DFT results

## PbCdSTe (R3m), +3% biaxial strain in the (0001) plane
HSE06 results
calculated band gap: 0.73 eV

## cubic ZnNi (Pm-3m), at the lattice parameters of NiNb
HSE06 results
calculated band gap: 0.00 eV

## GeSc2S4 (Cccm)
PBEsol results
remark: doubtful: it relaxed to a cell whose proportions differ from the given one's by over 8%
mean electron mass: 0.44 electron masses

## TiTaNiGa5 (P4/mmm), on the lattice of TiTaNiAl5
r²SCAN results
net moment: 0.19 μB per atom

## Hg7Cu (Fmmm)
HSE06 results
density of states within about 0.2 eV of the Fermi level: 0.355 states/eV per atom

## Fe6CoAl (P4/mmm)
EAM (force field) results
remark: without LO-TO splitting
top optical phonon: 348 cm⁻¹

## RhCo5Ni4 (P3m1), -2.25% biaxial strain in the (0001) plane
MACE-MPA-0 (machine-learned potential) results
volume: 11.0 Å³ per atom

## orthorhombic Mo13Nb3 (Amm2), at 20 GPa
r²SCAN results
density of states within about 0.4 eV of the Fermi level: 0.503 states/eV per atom

## tetragonal Ba3AsClBr2 (P4/mmm)
PET-OMat-S (machine-learned potential) results
remark: without LO-TO splitting
top optical phonon: 119 cm⁻¹

## rhombohedral ZnPb4Se3Te2 (R-3m)
PBE0 results
volume: 29.0 Å³ per atom

## cubic LaFeO3 (Pm-3m)
LDA results
net moment: 0.57 μB per atom
expt.: LaFeO3 (orthorhombic perovskite, Pnma): saturation moment per atom = 0.0088 μB (single crystal, in a saturating field, weak ferromagnetic moment of canted antiferromagnet, bulk)

## orthorhombic PtZrGe (Pnma)
PET-OMat-S (machine-learned potential) results
volume: 17.4 Å³ per atom
expt.: volume = 16.91 Å³/atom (295 K, diffraction)

## C3H5N9 (P-1), +3% biaxial strain in the (001) plane, other dimensions held
GW (G₀W₀@HSE06) results
calculated smallest direct gap: 7.154 eV

## FeIr3Ga2 (P4/mmm), -1% biaxial strain in the (110) plane
PBEsol results
strain normal to the (110) plane: 0.948 %

## hexagonal Zr5HfO6 (P-62m)
r²SCAN results
bulk modulus: 211 GPa

## trigonal SnBeNa2P2 (P3m1)
SevenNet-l3i5 (machine-learned potential) results
lowest optical phonon at the zone centre (negative if imaginary): 47.61 cm⁻¹

## triclinic Al2Ga3InAs2Sb4 (P1), +2% strain applied along the [010] axis
HSE06 results
volume: 28.1 Å³ per atom

## tetragonal NiPO4 (I41md)
PBEsol results
net moment: 0.17 μB per atom

## Fe9Ge (C2/m), +2.4% uniaxial strain along [001], other dimensions held
PBEsol results
mean distance to the nearest neighbour: 2.424 Å
shortest distance from Fe to its first shell of neighbours: 2.412 Å
longest distance from Fe to its first shell of neighbours: 2.931 Å

## C12Cl8N4S2 (C2/m), at 3 GPa
rVV10 results
volume: 14.6 Å³ per atom

## triclinic C4H5N3O5 (P-1), at 1 GPa
LDA results
calculated smallest direct gap: 2.574 eV

## NbRh2 (Fd-3m)
r²SCAN-L results
energy of formation: -0.16 eV per atom

## tetragonal PbSnBe2As4 (I-4), at 4 GPa
r²SCAN results
volume: 21.6 Å³ per atom

## 2H-TaS2 (P63/mmc), +2.4% uniaxial strain along [1-100], other dimensions held
r²SCAN+D3(BJ) results
density of states within about 0.2 eV of the Fermi level: 0.788 states/eV per atom
energy relative to the unstrained cell: 7.329 meV/atom
uniaxial stress, positive in tension: 4.821 GPa

## monoclinic PbIn2Cl2Br2 (C2/m)
HSE06 results
calculated smallest direct gap: 2.379 eV

## tetragonal Ta4BaS6 (P4/mmm)
PBEsol results
energy of formation: -1.09 eV per atom

## Mn5Pd (P-3m1), on the lattice of Co5Pd
PBEsol results
remark: doubtful
mean distance to the nearest neighbour: 2.426 Å
mean distance from the Mn site to its 12 nearest neighbours: 2.502 Å

## tetragonal ZnPtY2 (P4/mmm), at the lattice parameters of Y2NiZn
WC results
density of states within about 0.2 eV of the Fermi level: 0.617 states/eV per atom
mean Fermi velocity: 4.231 10⁵ m/s

## rhombohedral Rh4FeSi2 (R-3m)
PBEsol results
net moment: 0.58 μB per atom

## tetragonal SnGe2Si13 (P-42m)
PBEsol results
volume: 21.1 Å³ per atom

## trigonal SnCo3Mn2 (P-3m1), at the lattice parameters of Mn2Co3Ge
r²SCAN results
calculated band gap: 0.00 eV

## α-Ga2O3 (R-3c)
mTASK results
median energy of the optical transitions: 12.49 eV